Calculated properties

In experiments on C12H32N2O9 (C2), the volume is 8.25 Å³/atom (120 K, diffraction). At the optB88-vdW level, C<sub>12</sub>H<sub>32</sub>N<sub>2</sub>O<sub>9</sub> (space group C2, no. 5) shows a volume of 7.7 Å³ per atom.

At the rSCAN level, Au<sub>2</sub>ZnSiS<sub>2</sub>Te<sub>2</sub> (space group C2, no. 5) (remark: doubtful: it includes the strain energy of another functional's geometry) shows a formation energy of -0.29 eV per atom.

At the PBEsol level, ordered Cs2Se0.25S0.25Te0.5 (space group P2/m) (remark: doubtful) shows a hole mass (harmonic mean over directions) of 1.972 m_e.

Experimentally, unstrained Al4Zr2C5 (R3m) has a volume of 11.86 Å³/atom (diffraction). According to PBEsol, Al<sub>4</sub>Zr<sub>2</sub>C<sub>5</sub> (space group R-3m, no. 166) (biaxially strained by +0.75% in the (10-10) plane) has a volume of 12.0 Å³ per atom.